## Ga (I-43d), -3% uniaxial strain along [110]
DFT (PBE) results
electronic density of states near the Fermi level (within about 0.2 eV): 0.411 states/eV per atom
σ (uniaxial, tension positive): -0.851 GPa

## cubic SrZrO3 (Pm-3m)
DFT (PBEsol) results
calculated E_g^dir: 3.581 eV

## Pb2SSe (P4/mmm, no. 123), at 3 GPa
DFT (PBE) results
volume: 27.1 Å3/atom

## Ru3Ir (Pmm2), +1.5% biaxial strain in the (010) plane, other dimensions held
rev-vdW-DF2 results
electronic density of states near the Fermi level (within about 0.2 eV): 0.837 states/eV per atom
average Fermi velocity: 5.666 10⁵ m/s

## CoPdFeMn (P4mm, no. 99)
DFT (PBEsol) results
theoretical density: 9.091 g/cc
mean nearest-neighbour distance: 2.491 Å
a: 2.825 Å
unit cell dimension c: 6.322 Å
⟨d_NN⟩ (Co site, 12-fold coordination): 2.576 Å

## WNi (R-3m, no. 166)
EAM (force field) results
C44: 42.05 GPa
ν_H: 0.397
polycrystalline longitudinal elastic wave velocity v_l: 3.545 km s⁻¹
polycrystalline transverse sound velocity: 1.464 km s⁻¹
Debye characteristic temperature from elastic data: 202.7 K

## TiZrPbSrO6 (Pmm2, no. 25), fixed BaSrZrTiO6 cell
DFT (PBEsol) results
remark: without LO-TO splitting
highest optical phonon frequency at Γ: 760 cm-1

## Nb3Te4 (P6_3/m, no. 176), +1% biaxial strain parallel to (0001)
DFT (PBE) results
a: 10.90 Å
unit cell dimension c: 3.609 Å
theoretical density: 7.060 g/cc
mean nearest-neighbour distance: 2.803 Å
minimum first-shell coordination distance d_min of Te: 2.785 Å
longest Te–neighbour distance in the first coordination sphere: 3.018 Å
experiment: unstrained Nb3Te4 (P63/m): a = 10.671, c = 3.647 Å (X-ray powder diffraction)

## Co4MoNb (F-43m, no. 216)
DFT (PBE) results
electronic density of states near the Fermi level (within about 0.2 eV): 1.794 states/eV per atom

## BAlP2 (R3m)
DFT (PBE) results
calculated E_g^dir: 1.429 eV

## Pb2GeSn (P3m1, no. 156), at 3 GPa
DFT-LDA results
electronic density of states near the Fermi level (within about 0.2 eV): 0.360 states/eV per atom

## Ir2RuTiO8 (Pmmm, no. 47)
DFT (PBE) results
volume: 10.8 Å3/atom

## Sc4YN5 (C2/m, no. 12), +2% biaxial strain parallel to (001)
DFT (r2SCAN) results
a: 10.99 Å
b: 3.310 Å
unit cell dimension c: 7.961 Å
theoretical density: 4.503 g/cc
mean nearest-neighbour distance: 2.238 Å
minimum first-shell coordination distance d_min of N: 2.183 Å

## TaHfRu4Si4 (P4/mmm, no. 123)
BLYP results
volume: 16.1 Å3/atom

## SnSi4C5 (P3m1, no. 156)
GW (G0W0 from PBE) results
calculated bandgap: 1.68 eV

## cubic lead hafnate (Pm-3m, no. 221), at 5 GPa
rVV10 results
ν_H: 0.287
polycrystalline longitudinal elastic wave velocity v_l: 5.546 km s⁻¹
polycrystalline transverse sound velocity: 3.032 km s⁻¹
Debye characteristic temperature from elastic data: 417.2 K

## ZnNa2Si2O6 (Fdd2, no. 43), under uniaxial strain of +2.25% in the [010] direction
DFT (PBE) results
a: 7.187 Å
b: 22.14 Å
unit cell dimension c: 7.466 Å
theoretical density: 2.946 g/cc
mean nearest-neighbour distance: 1.788 Å
minimum first-shell coordination distance d_min of Zn: 1.964 Å
experiment: ZnNa2Si2O6 (Fdd2): a = 7.12, b = 21.503, c = 7.4 Å (diffraction, on the paper's own axes); unstrained ZnNa2Si2O6 (zinc chkalovite, Fdd2): density = 3.1 g/cm³

## SnCu2Ag (F-43m, no. 216)
DFT (PBE) results
electronic density of states near the Fermi level (within about 0.2 eV): 0.232 states/eV per atom
average Fermi velocity: 11.42 10⁵ m/s

## ZnZr2 (I4/mmm, no. 139)
DFT (r2SCAN) results
electronic density of states near the Fermi level (within about 0.2 eV): 0.922 states/eV per atom
average Fermi velocity: 3.387 10⁵ m/s

## Mo2Se3Te (Pmm2, no. 25), -0.75% biaxial strain parallel to (010)
PBE+D3(BJ) results
remark: doubtful
electron band mass: 0.74 m₀

## antimony(III) oxide (P-3m1, no. 164)
PET-MAD-S 1.6 (machine-learned potential) results
volume: 14.1 Å3/atom
experiment: Sb2O3 (Fd-3m): volume = 17.10 Å³/atom (diffraction)

## TiZrBa2O6 (P4/mmm, no. 123), +0.5% biaxial strain parallel to (100)
rigid-ion Morse (force field) results
elastic strain energy: 0.735 meV/atom
⟨σ_∥⟩ (tension positive): 1.682 GPa

## SiGe (P3m1, no. 156), at 2 GPa
GW (G0W0 from PBEsol) results
calculated bandgap: 0.80 eV
experiment: Si0.5Ge0.5 (alloy, amorphous): optical gap = 1.43 eV (film, hydrogenated a-Si,Ge:H, about 50 at.% Ge, magnetron sputtered, Tauc plot)

## Pb2Hg2Mn (Fmmm, no. 69)
DFT (PBEsol) results
electronic density of states near the Fermi level (within about 0.2 eV): 0.616 states/eV per atom
spin polarization near E_F: -12.32 %
largest on-site spin moment: 2.826 μB